Simulation summary

SrSiO3 (space group Pm-3m) by AFQMC => incompressibility 226 GPa; vs expt.: bulk modulus = 211 GPa (diamond-anvil cell P-V data)
rhombohedral LiZnH3 (space group R-3c, No. 167) by MACE-MPA-0 (machine-learned potential) => incompressibility 30 GPa
trigonal Mg2Y3In (space group P-3m1, No. 164) by DFT (PBEsol) => incompressibility 52 GPa
Ca2Pd3Au (space group R-3m) by HSE06 hybrid DFT => incompressibility 94 GPa
orthorhombic NbAuLi (space group Cmme, No. 67) by SevenNet-0 (machine-learned potential) (remark: doubtful: it relaxed to a cell whose proportions differ from the given one's by over 8%) => incompressibility 70 GPa
tetragonal TaZnAl2 (space group I-4m2, No. 119) by PET-OMat-S (machine-learned potential) => incompressibility 121 GPa
orthorhombic NiAu5 (space group Cmmm, No. 65) by EAM (force field) => incompressibility 167 GPa
cubic MnPd2Pb (space group Fm-3m, No. 225) by MACE-MPA-0 (machine-learned potential) => incompressibility 107 GPa
triclinic RbLi2InBr4Cl2 (space group P-1, No. 2) by PET-MAD-S 1.6 (machine-learned potential) => incompressibility 16 GPa
orthorhombic RuCoAl2 (space group Cmmm, No. 65) by DFT (PBEsol) => incompressibility 204 GPa
RuCo2Ni2 (space group R-3m) by DFT (PBEsol) => incompressibility 251 GPa
VAs2 (space group C2/m) by PET-OMAD-S (machine-learned potential) => incompressibility 125 GPa
monoclinic AgRhCu3 (space group P2/m, No. 10) by r2SCAN meta-GGA => incompressibility 162 GPa
rhombohedral InGa5NP4As (space group R3, No. 146) by MACE-MPA-0+D3(BJ) (machine-learned potential) => incompressibility 77 GPa
rhombohedral NaLaIn2Br6 (space group R3, No. 146) by PET-OMAD-S (machine-learned potential) => incompressibility 19 GPa
cubic Cs2RbPF6 (space group Fm-3m, No. 225) by SOGGA => incompressibility 35 GPa